DFT results

MgCd2ZnO4 (space group Imma) / r²SCAN+rVV10 / harmonic mean of the directional hole effective masses: 0.770 m0
CaThIBr5 (space group P1) / PET-MAD-S 1.6+D3(BJ) (machine-learned potential) / GH: 8.09 GPa / VRH Young's modulus: 20.23 GPa / highest Gamma-point phonon wavenumber of the calculated cell: 213.9 cm-1 / mixing energy relative to CaThI6 and CaThBr6 in the C2/m structure: -0.989 meV/atom / Poisson's ratio (Hill): 0.251
Ti3MoCu2 (space group P-3m1) / HISS / DOS within ~0.2 eV of EF: 0.885 states/eV per atom
Ca4N2ClI (space group R-3m) / PBEsol / elastic stiffness c13: 26.94 GPa / elastic stiffness c33: 104.2 GPa / elastic stiffness c44: 31.95 GPa / Poisson's ratio (Hill): 0.232 / polycrystalline longitudinal sound velocity: 5.570 km/s / transverse wave speed cT in a polycrystalline solid: 3.291 km/s
Zr2Se (space group Cmcm) / HSEsol / calculated band gap: 0.00 eV
Ti4Ru3Al (space group P4/mmm) / HSE06 / DOS within ~0.2 eV of EF: 0.439 states/eV per atom
HfTiTaN3 (space group I4mm) / PBEsol / enthalpy of formation: -1.62 eV atom⁻¹
Sc3HfSb2C2 (space group P3m1) / r²SCAN / DOS within ~0.2 eV of EF: 0.462 states/eV per atom
CaSnF6 (space group P312), under an applied pressure of 8 GPa / PBEsol / total (electronic + ionic) dielectric constant: 7.8
Sc2InGa3N6 (space group P-3m1) / PBEsol / effective mass of electrons: 0.35 m0
Mo2Ru3Ni (space group P3m1) / HISS / calculated band gap: 0.00 eV
CsBaCl3 (space group P4/mbm) / PBEsol / calculated band gap: 4.91 eV
Y3Au2In (space group P4/mmm), (100) biaxial strain, ε = +2% / r²SCAN / c-axis lattice parameter: 11.38 Å / mass density: 8.686 g cm⁻³ / mean nearest-neighbour (NN) spacing: 3.137 Å / minimum first-shell distance around Au: 3.092 Å / first-shell Au bond distance (max.): 3.154 Å / relative change in the (100) interplanar spacing: -2.170 %
TaNbSi2C4 (space group P3m1), -3% biaxial strain in the (10-10) plane / HSE06 (remark: doubtful) / DOS within ~0.2 eV of EF: 0.268 states/eV per atom
CdHgSeTe (space group R3m), (0001) biaxial strain, ε = +2% / Stillinger-Weber (force field) / cell volume per atom: 31.6 Å³/atom
rutile SnO2 (space group P42/mnm), -4.5% uniaxial strain along [110] / PBEsol / cell volume per atom: 11.8 Å³/atom [experiment: unstrained SnO2 (P42/mnm): volume = 11.92 Å³/atom (diffraction)]
Mn2CoMoO6 (space group R3) / MACE-MPA-0 (machine-learned potential) (remark: doubtful: it relaxed to a cell whose proportions differ from the given one's by over 8%) / elastic stiffness c11: 122.9 GPa / elastic stiffness c12: 39.64 GPa / elastic stiffness c13: -10.59 GPa / elastic stiffness c33: 65.10 GPa / elastic stiffness c44: 8.15 GPa
In5N2As3 (space group R3m), under an applied pressure of 3 GPa / vdW-DF3-opt1 / calculated band gap: 0.00 eV
Pt5Pb3 (space group Cmmm) / r²SCAN / cell volume per atom: 19.0 Å³/atom
Gd3PdRh5In3 (space group Imm2) / r²SCAN / magnetic moment: 1.78 μ_B/atom
TiNbGaC (space group P-3m1) / r²SCAN / DOS within ~0.2 eV of EF: 0.320 states/eV per atom
AuGaI4 (space group I-4) / r²SCAN (remark: doubtful) / average distance from the Au site to its 4 nearest neighbors: 2.794 Å
Na2Cd2F4BrCl (space group I4mm) / PBEsol+D3(BJ) (remark: doubtful: it includes the strain energy of another functional's geometry) / enthalpy of formation: -2.03 eV atom⁻¹
BaSrAg2P2 (space group P-3m1) / N12 / elastic stiffness c33: 76.22 GPa / elastic stiffness c44: 34.70 GPa / Poisson's ratio (Hill): 0.236 / polycrystalline longitudinal sound velocity: 4.347 km/s / transverse wave speed cT in a polycrystalline solid: 2.557 km/s / Debye temperature (elastic): 294.3 K
Mg2Sc2S2Se3 (space group P-3m1), at the lattice parameters of Mg2Ga2S2Se3 / HSE06+D3 / calculated band gap: 1.79 eV
In4AlP5 (space group Imm2) / B3LYP / calculated Eg^dir: 2.034 eV [experiment: Al0.2In0.8P (P63mc): band gap = 1.8 eV (nanostructure, 300 K, broad cathodoluminescence peak assigned to the shell)]
TlAsF6 (thallium hexafluoroarsenate) (space group R-3m) / PBEsol (remark: without LO-TO splitting) / highest optical phonon frequency at Γ: 642 cm-1
Na3TeF (space group Pm-3m), -2.4% biaxial strain in the (001) plane, other dimensions held / MACE-MPA-0 (machine-learned potential) (remark: without LO-TO splitting) / highest optical phonon frequency at Γ: 260 cm-1
La3CuSnSe7 (space group P63), +1.2% biaxial strain in the (0001) plane / MACE-MPA-0 (machine-learned potential) / strain energy: 1.421 meV/atom / mean in-plane stress σ∥ (positive = tensile): 0.749 GPa
Mg5TeSe4 (space group Immm) / PBEsol (remark: without LO-TO splitting) / highest optical phonon frequency at Γ: 290 cm-1
ScZrN2 (space group P4/mmm) / HISS / DOS within ~0.2 eV of EF: 0.175 states/eV per atom / avg. Fermi velocity vF: 10.92 10⁵ m/s
LiSr2AgO4 (space group P4/mmm), under uniaxial strain of -1.5% in the [001] direction / HSEsol (remark: without LO-TO splitting) / highest optical phonon frequency at Γ: 619 cm-1